First-principles data

1. tetragonal LaSbOSe2(100) in P4/nmm, 6.1 Å film: HSEsol theoretical band gap 0.00 eV; vs experiment: bulk LaSbOSe2 (P4/nmm): band gap 1.0 eV (powder, diffuse reflectance)
2. monoclinic Ga2AsI in Cm, 2D slab, 2 layers: DFT (LDA) (remark: doubtful) work function 4.59 eV
3. trigonal LaLuO3(11-20) in P3m1, 7.5 Å film: DFT-PBE surface energy 0.94 J/m2
4. RuCoAl4 in R-3m: DFT-PBE volume 16.0 Å³/atom